{"formula": "tetragonal Na2MgH4", "sg": "I4/mmm, no. 139", "xc": "rMS-RPBEl", "remark": "doubtful", "me* [m_e]": 0.49}
{"formula": "tetragonal Mn2IrCo2PdGa2", "sg": "P-4m2, no. 115", "case": "+2.4% biaxial strain in the (001) plane, other dimensions held", "xc": "BEEF-vdW", "net spin moment [μ_B/atom]": 1.15}
{"formula": "orthorhombic TaRuCoNi", "sg": "Pmmm, no. 47", "xc": "MACE-MPA-0 (machine-learned potential)", "mean atomic volume [A^3/atom]": 13.2}
{"formula": "tetragonal LaAgSbF", "sg": "P4/nmm, no. 129", "case": "-1% uniaxial strain along [001]", "xc": "DFT (r2SCAN)", "mean atomic volume [A^3/atom]": 21.3}
{"formula": "orthorhombic Ga3BP4", "sg": "Amm2, no. 38", "xc": "DFT (LDA)", "formation energy [eV atom⁻¹]": -0.26}
{"formula": "tetragonal YAu2Al2", "sg": "I4/mmm, no. 139", "xc": "DFT-PBEsol", "lowest Γ-point phonon frequency excluding acoustic modes (imaginary reported as negative) [1/cm]": 70.34}
{"formula": "monoclinic C4H10Cl2N10Zn", "sg": "C2/c, no. 15", "case": "+1.2% biaxial strain in the (001) plane", "xc": "PET-MAD-S 1.6+D3(BJ) (machine-learned potential)", "mean atomic volume [A^3/atom]": 10.9, "expt.": "unstrained C4H10Cl2N10Zn (C2/c): volume 11.06 Å³/atom (120 K, diffraction)"}
{"formula": "hexagonal CoNi3", "sg": "P-6m2, no. 187", "case": "+1.5% biaxial strain in the (0001) plane, other dimensions held", "xc": "DFT-PBEsol", "average electron speed at the Fermi level [10⁵ m/s]": 2.354, "electron spin polarization in an energy window around EF [%]": -77.42, "max. atomic spin moment ms [μ_B]": 1.700, "strain energy per atom [meV/atom]": 7.605, "half-trace of the in-plane stress tensor (compression negative) [GPa]": 7.530, "expt.": "unstrained CoNi3 (Fm-3m): ordered moment 1.9 μB (for Co, neutron diffraction)"}
{"formula": "orthorhombic Ir2InB", "sg": "Cmcm, no. 63", "xc": "rSCAN", "calculated electronic band gap [eV]": 0.00}
{"formula": "cubic Ti3Sn", "sg": "Pm-3m, no. 221", "xc": "DFT-PBEsol", "mean atomic volume [A^3/atom]": 17.4}
{"formula": "SrCaCr2O8", "sg": "I-4m2", "xc": "DFT-PBEsol", "formation energy [eV atom⁻¹]": -2.43}
{"formula": "monoclinic Lu6Se5", "sg": "C2/m, no. 12", "case": "-1.6% biaxial strain in the (001) plane", "xc": "r²SCAN+D3(BJ)-ATM", "density of states N(E) averaged over approximately EF ± 0.4 eV [states/eV per atom]": 0.514}
{"formula": "trigonal Cu2CrGaO4", "sg": "P-3m1, no. 164", "case": "spins up-up-down", "xc": "hybrid DFT (HSE06)", "calculated electronic band gap [eV]": 2.82, "expt.": "CuGa0.5Cr0.5O2 (alloy, rhombohedral delafossite, R-3m): band gap 2.79 eV (film, 300 K, UV-Vis transmittance)"}
{"formula": "monoclinic Y5HfN6", "sg": "C2/m, no. 12", "case": "at 15 GPa", "xc": "HSE12s", "calculated electronic band gap [eV]": 0.00}
{"formula": "BaLaFeNbO6", "sg": "Cm", "xc": "PBEsol+DMFT", "largest long-lived d-shell local moment in the paramagnetic state [μ_B]": 3.812, "largest equal-time local magnetic moment of any d shell [μ_B]": 3.842}
{"formula": "hexagonal RbPbBi", "sg": "P6_3mc, no. 186", "case": "+3% biaxial strain in the (11-20) plane, other dimensions held", "xc": "PET-OMAD-S (machine-learned potential)", "strain energy per atom [meV/atom]": 7.507, "half-trace of the in-plane stress tensor (compression negative) [GPa]": 0.950}
{"formula": "trigonal ZrV5C4", "sg": "P3m1, no. 156", "case": "on the lattice of ZrTi5C4", "xc": "hybrid DFT (HSE06)", "remark": "doubtful: a control may not isolate what it is meant to, or may not be quite as described", "density of states N(E) averaged over approximately EF ± 0.2 eV [states/eV per atom]": 0.429}
{"formula": "orthorhombic MgPb3Se3Te", "sg": "Pmm2, no. 25", "xc": "N12", "mean atomic volume [A^3/atom]": 28.2}
{"formula": "Y4AsC2Se", "sg": "P2/m", "xc": "PET-MAD-S 1.6 (machine-learned potential)", "mean atomic volume [A^3/atom]": 20.2}
{"formula": "rhombohedral FrCs2Ag3Sb2", "sg": "R-3m, no. 166", "xc": "BEEF-vdW", "bulk elastic modulus [GPa]": 13}
{"formula": "hexagonal LiAgC2", "sg": "P-6m2, no. 187", "case": "+1.5% biaxial strain in the (0001) plane", "xc": "MN15-L", "directionally averaged hole effective mass (harmonic mean) [m_e]": 1.345}
{"formula": "CaMgGa2Al", "sg": "I-4m2", "xc": "MACE-MPA-0 (machine-learned potential)", "formation energy [eV atom⁻¹]": -0.35}
{"formula": "orthorhombic TiRuSi", "sg": "Pnma, no. 62", "case": "+2% uniaxial strain along [010]", "xc": "hybrid DFT (HSE06)", "mean atomic volume [A^3/atom]": 14.4, "expt.": "unstrained TiRuSi (Ima2): volume 14.16 Å³/atom (diffraction)"}
{"formula": "tetragonal Zr2Ir3CuSi4", "sg": "P-4m2, no. 115", "case": "+3% biaxial strain in the (001) plane", "xc": "DFT (r2SCAN)", "density of states N(E) averaged over approximately EF ± 0.2 eV [states/eV per atom]": 0.462, "half-trace of the in-plane stress tensor (compression negative) [GPa]": 3.346}
{"formula": "orthorhombic Ir3Pt9Al4", "sg": "Amm2, no. 38", "xc": "SevenNet-l3i5 (machine-learned potential)", "bulk elastic modulus [GPa]": 239}
{"formula": "TiSi2-type RuAl2", "xc": "DFT-PBEsol", "remark": "doubtful: the gap is so narrow that the bands may be crossed or inverted", "calculated electronic band gap [eV]": 0.08, "expt.": "band gap 0.3 eV (polycrystal, 95% dense, Arrhenius fit of resistivity above 500 K)"}
{"formula": "monoclinic CaAg2GeS3Se", "sg": "P2_1, no. 4", "xc": "DFT-PBEsol", "mean atomic volume [A^3/atom]": 22.9}
{"formula": "CuAgB2S4", "sg": "I-4", "xc": "DFT (r2SCAN)", "formation energy [eV atom⁻¹]": -0.37}
{"formula": "trigonal Fr3HF2", "sg": "P-3m1, no. 164", "xc": "DFT-PBEsol", "elastic Debye temperature θD [K]": 125.8}
{"formula": "TaFeNi2", "sg": "P4/mmm", "xc": "AM05", "mean atomic volume [A^3/atom]": 11.8}
{"formula": "Heusler Ni2FeAl", "xc": "AM05", "density of states N(E) averaged over approximately EF ± 0.2 eV [states/eV per atom]": 1.054, "average electron speed at the Fermi level [10⁵ m/s]": 2.707, "electron spin polarization in an energy window around EF [%]": -58.23, "max. atomic spin moment ms [μ_B]": 2.699}
{"formula": "tetragonal YIrAl6", "sg": "P4/mmm, no. 123", "xc": "DFT (r2SCAN)", "mean atomic volume [A^3/atom]": 18.7}